First-principles data

yttrium carbide (Y₃C) in R-3m
functional: r2SCAN
atomic volume: 25.8 A^3/atom

hexagonal molybdenum phosphide
functional: PBEsol
atomic volume: 14.1 A^3/atom
experiment: volume = 14.35 Å³/atom (diffraction)

NbPd intermetallic in Pmma
functional: r2SCAN
atomic volume: 16.2 A^3/atom

MgHgTeSe in Cm
functional: SevenNet-0 (machine-learned potential)
atomic volume: 31.9 A^3/atom

RbInC₂O₆ in R-3
functional: HSE06
atomic volume: 14.3 A^3/atom

magnesium beryllium mercury sulfide (MgBeHg₂S₄) in I-42m
functional: PBEsol
atomic volume: 21.3 A^3/atom

strontium dicarbide-II
functional: r2SCAN
atomic volume: 19.3 A^3/atom
experiment: volume = 19.25 Å³/atom (diffraction)

Ga₄As₃Sb in R3m
functional: MACE-MPA-0 (machine-learned potential)
atomic volume: 25.1 A^3/atom

In₃AsO₄ in P6₃
functional: SevenNet-0 (machine-learned potential)
atomic volume: 21.7 A^3/atom

Ba₄PCl₅ in Immm
functional: MACE-MPA-0 (machine-learned potential)
atomic volume: 36.6 A^3/atom

VMnGa intermetallic in I4mm
functional: r2SCAN
atomic volume: 12.5 A^3/atom

Co2PdSn4 in R-3m, +1.5% biaxial strain in the (0001) plane
functional: HSE03
atomic volume: 19.0 A^3/atom

SbNO in I212121
functional: LDA
atomic volume: 18.9 A^3/atom

Na₂CdOTe in P4/mmm
functional: vdW-DF2
atomic volume: 21.3 A^3/atom

Mg₇Se₃Te₄ in R3m
functional: HSE06
atomic volume: 30.4 A^3/atom

MgAg₂SiS₄ in P-42m
functional: PBEsol
atomic volume: 21.1 A^3/atom

Zr3W3Ge2Si in P-62m
functional: MACE-MPA-0 (machine-learned potential)
atomic volume: 17.2 A^3/atom

Zr₂InC MAX phase
functional: optB86b-vdW
atomic volume: 18.2 A^3/atom

Cd₆S₅Se in C2/m
functional: PBEsol
atomic volume: 20.1 A^3/atom

Zn₃PCl₃ in Pm
functional: PBEsol
atomic volume: 23.7 A^3/atom

C₄N₆ in Cmce, at 6 GPa
functional: vdW-DF3-opt1
atomic volume: 10.5 A^3/atom
experiment: C4N6 (Cmce) at ambient pressure: volume = 14.21 Å³/atom (150 K, diffraction)

SnSSe in P-3m1
functional: LDA
atomic volume: 23.0 A^3/atom

tin oxide (Sn₄O) in Pm-3m
functional: r2SCAN
atomic volume: 23.3 A^3/atom

Hf2Ge in I4/mcm
functional: TM
atomic volume: 18.8 A^3/atom

strontium iridium germanide (SrIr₂Ge₂) in Fmmm
functional: LDA
atomic volume: 18.2 A^3/atom

calcium zinc germanide (CaZnGe) in Cmcm
functional: PBEsol
atomic volume: 21.0 A^3/atom

MgZrIrGa intermetallic in F-43m
functional: SG4
atomic volume: 16.2 A^3/atom

silver tin antimonide (AgSnSb) in F-43m, +2.25% uniaxial strain along [001]
functional: LDA
atomic volume: 25.2 A^3/atom

calcium magnesium bismuth nitride (CaMg₃Bi₂N₆) in P1
functional: r2SCANh+SOC
atomic volume: 15.2 A^3/atom

Ta8AlGaGe2 in P422
functional: PET-OMAD-S (machine-learned potential)
atomic volume: 16.6 A^3/atom

SrGeN₂ in I-42d
functional: r2SCAN
atomic volume: 14.3 A^3/atom

magnesium neodymium cobalt phosphide (MgNdCo₂P₂) in P-3m1
functional: SevenNet-l3i5 (machine-learned potential)
atomic volume: 15.3 A^3/atom